Calculations on Ta2O2(Se2O5)(SeO3)2 [Pc] with r2SCANh yield a total magnetic moment per atom of 0.0 μ_B/atom. With r2SCAN, we obtain for Cu2BeSiS4 [I-42m] a κph,a (300 K, r2SCAN BTE) of 10.45 W/mK, a b-axis lattice thermal conductivity at 300 K from the Boltzmann transport equation with r2SCAN of 10.45 W/mK, a κL along c at 300 K (r2SCAN-BTE) of 9.19 W/mK, a Λ50 at 300 K (phonon BTE, r2SCAN) of 124.9 nm, a directionally averaged lattice thermal conductivity κl at 300 K for a monoisotopic composition (Peierls–Boltzmann equation, r2SCAN) of 10.12 W/mK and a τ_4ph⁻¹/τ_tot⁻¹ for heat-carrying modes (r2SCAN-BTE, T = 300 K) of 11.4 %. With r2SCAN+rVV10, we obtain for the (11-1) surface plane of Ge2TeS [Pm] an E_surf of 0.3 J m⁻². Calculations on YMoO3 [Pnma] with r2SCAN+U yield a MFP above which phonons contribute half of κL at 300 K from the Boltzmann transport equation with r²SCAN+U of 2.8 nm and a Γ_4ph/Γ_total of heat-carrying phonons at 300 K (r2SCAN+U, BTE) of 28.3 %. With isotropic Eliashberg theory in r2SCAN, we obtain for SrPdIn2 [Cmcm] a r2SCAN-based isotropic Migdal–Eliashberg critical temperature corrected for spin-orbit interaction where applicable of 0.0 K. With r2SCAN, we obtain for YPd2Ge [Pnma] a shear elastic modulus of 46 GPa and an E of 123 GPa. Experiment gives LaAlO3 (R-3c) a thermal conductivity of 0.32 W/(cm K) (single crystal, substrate at superconducting YBCO bolometer operating temperature) and a thermal conductivity of 11.5 W/(m K) (295 K, dc heated bar). With HSE06, we obtain for rhombohedral lanthanum aluminum oxide [R-3c] an a-axis lattice thermal conductivity at 300 K (BTE, HSE06) of 8.05 W/mK, a lattice thermal conductivity along the b axis at 300 K from the Boltzmann transport equation with HSE06 of 8.05 W/mK, a κL along c at 300 K (HSE06, phonon BTE) of 10.38 W/mK, a MFP below which phonons contribute 50% of κ_lat at 300 K (HSE06, BTE) of 3.8 nm, an average isotopically pure lattice thermal conductivity at 300 K (BTE, HSE06) of 8.84 W/mK and a HSE06-BTE ratio of four-phonon to total scattering for heat-conducting modes at T = 300 K of 10.2 %. With r2SCAN+rVV10, we obtain for the (103) surface plane of Th4AlGe [I422] an E_surf of 1.6 J m⁻². Calculations on orthorhombic LaScO3 [Pnma] (temperature: 300, mass of: La, mass: 164.9) with Boltzmann equation in r2SCAN, with La's mass set to 164.9 yield a relative coherence contribution to the lattice thermal conductivity at 300 K (BTE, r2SCAN, one element's mass changed) of 8.10 %, a four-phonon scattering fraction for heat-carrying modes at 300 K from the Boltzmann transport equation with r2SCAN and an altered atomic mass for one element of 7.8 %, a phonon mean free path at 50% cumulative lattice thermal conductivity at 300 K (BTE, r2SCAN, one element's mass changed) of 79.6 nm, a κph,a (300 K, r2SCAN BTE, modified mass for one atomic species) of 4.75 W/mK, a κL along b at 300 K (r2SCAN, phonon BTE, modified mass for one element) of 5.33 W/mK and a κL along c at 300 K (r2SCAN BTE, mass of one atomic species changed) of 5.66 W/mK. Calculations on Ba5O(AsO4)3 [P63/m] with r2SCAN (remark: without LO-TO splitting) yield a maximum zone-center phonon frequency (no LO-TO splitting) of 847 cm^-1. With r2SCAN, we obtain for the (101) surface plane of SmCuSb2 [P4/nmm] an E_surf of 0.8 J m⁻². Calculations on Na5Cu3(HAsO4)(AsO4)3 [P1] with r2SCAN+U yield a D_calc of 3.99 g/cm^3 and a formation energy ΔEcp relative to the most competing phases of -14 meV atom⁻¹. With r2SCAN, we obtain for the (111) surface of Sr2Nb2O7 [C2/m] an E_surf of 0.7 J m⁻². Calculations on Ba6YMn(BO3)6 [P-1] (temperature: 300) with HSE06 (remark: without scattering by spins) yield a highest principal lattice thermal conductivity at 300 K from the Peierls–Boltzmann equation with the HSE06 hybrid functional of 2.09 W/mK, an average isotopically pure lattice thermal conductivity at 300 K (BTE, HSE06) of 1.89 W/mK, an a-axis lattice thermal conductivity at 300 K (BTE, HSE06) of 1.85 W/mK, a lattice thermal conductivity along the b axis at 300 K from the Boltzmann transport equation with HSE06 of 1.84 W/mK and a κL along c at 300 K (HSE06, phonon BTE) of 1.78 W/mK. Calculations on the (01-12) surface of Dy2Cr2Fe12Al3 [R-3m] with r2SCAN yield an E_surf of 1.8 J m⁻². Calculations on monoclinic Y2MoO6 with r2SCAN+U yield an ε_inf of 4.41. With r2SCAN, for the best-conducting or the mean polarisation, we obtain for MnNiAl2 [P4/mmm] (wavelength: 633, thickness: 10) (remark: above a zero of ε1 at 2.09 eV that is too damped to count) a lowest plasmon energy (best-conducting or mean polarization) of 18.40 eV. Calculations on InAl3P4 [P-43m] with DD-r2SCANH with spin-orbit coupling yield a DD-r2SCANH minimum direct gap minus fundamental gap of 0.00 eV. With r2SCAN, we obtain for V2Ru3Si [P-3m1] a largest atom-resolved magnetic moment of 0.70 Bohr magnetons, a net magnetization of 0.00 T, an absolute DOS spin polarization at EF of 0.00 % and an energy of the lowest non-ferromagnetic order relative to the ferromagnetic state of -18 meV per magnetic atom. Calculations on In4BiP3 [Amm2] with r2SCAN+rVV10 yield a D_calc of 5.59 g/cm^3, a formation energy ΔEcp relative to the most competing phases of 76 meV atom⁻¹, a cohesive energy per atom of 3.17 eV per atom and a DOS at the Fermi level of 0.02 per eV per atom. With r2SCAN, we obtain for ScNi [Pm-3m] a shear elastic modulus of 49 GPa and an E of 129 GPa. In the lab, TlInS2 (monoclinic layered, C2/c) shows a smallest direct gap of 2.28 eV (300 K, optical measurements) and a band gap of 2.23 eV (300 K, optical measurements). With HSE06, we obtain for TlSe-type thallium indium disulfide a theoretical Eg (direct) of 1.40 eV and a theoretical fundamental gap including spin–orbit effects of 1.18 eV. With r2SCAN, we obtain for Ca6ZrO8 [Fm-3m] a lattice contribution to the thermal conductivity at 300 K, maximized over direction (Boltzmann equation, r2SCAN functional) of 7.47 W/mK. With r2SCAN with the coupling to phonons, we obtain for Sr3Cu4Sb4 [C2/m] an electronic specific heat coefficient γ calculated with r2SCAN of 3.87 mJ/(mol K²).